Calculated properties

GeS<sub>2</sub> (space group Pnnm, orthorhombic) by LDA -> atomic volume 19.9 A^3/atom [lab value: GeS2 (I-42d): volume = 22.88 Å³/atom (diffraction)]
Cs2Pd2PtSe4 (space group Fmmm) by GGA-PBEsol -> atomic volume 28.4 A^3/atom
Pt<sub>3</sub>Nb (space group Pm-3m, cubic), +0.5% (001) biaxial strain by r²SCAN -> atomic volume 15.7 A^3/atom [lab value: unstrained Pt3Nb (P21/m): volume = 15.35 Å³/atom (diffraction)]
Al<sub>2</sub>In<sub>3</sub>Ti<sub>3</sub> (space group P-62m, hexagonal) by r2SCAN+SOC -> atomic volume 18.5 A^3/atom
TlCaSbBr<sub>2</sub>Cl<sub>4</sub> (space group C2, monoclinic), +1.5% uniaxial strain parallel to [001] by r²SCAN -> atomic volume 34.4 A^3/atom
Al3AsSb2 (space group P3m1), -2.4% biaxial strain in the (0001) plane by LDA -> atomic volume 25.4 A^3/atom
AlKSe<sub>2</sub> (space group R-3m, rhombohedral) by BEEF-vdW -> atomic volume 24.8 A^3/atom
NiO (space group P42/mmc) by HSE -> atomic volume 9.7 A^3/atom [lab value: NiO (Fm-3m): volume = 9.12 Å³/atom (diffraction)]
CdSc3N (space group Pm-3m) by MACE-MPA-0 (machine-learned potential) -> atomic volume 17.9 A^3/atom
Al<sub>3</sub>Co<sub>2</sub>Ti (space group P4/mmm, tetragonal) by GGA-PBEsol -> atomic volume 12.7 A^3/atom
Ag<sub>3</sub>Sb (space group Pmmn, orthorhombic), +0.75% (010) biaxial strain by HISS+SOC -> atomic volume 19.7 A^3/atom [lab value: unstrained Ag3Sb (Pmmn): volume = 19.03 Å³/atom (diffraction)]
Ag4Zn (space group Immm) by LDA -> atomic volume 15.6 A^3/atom
Cd<sub>5</sub>SSe<sub>3</sub>Te (space group R3m, rhombohedral), -2.4% uniaxial strain parallel to [11-20] by r²SCAN -> atomic volume 29.1 A^3/atom
Al<sub>5</sub>In<sub>2</sub>P<sub>3</sub>Sb<sub>4</sub> (space group R3m, rhombohedral) by HSE -> atomic volume 26.8 A^3/atom
KFrF<sub>2</sub> (space group R-3m, rhombohedral) by r²SCAN -> atomic volume 23.8 A^3/atom
rock-salt InSe (space group Fm-3m), +2% uniaxial strain along [001] by r2SCAN-L -> atomic volume 25.7 A^3/atom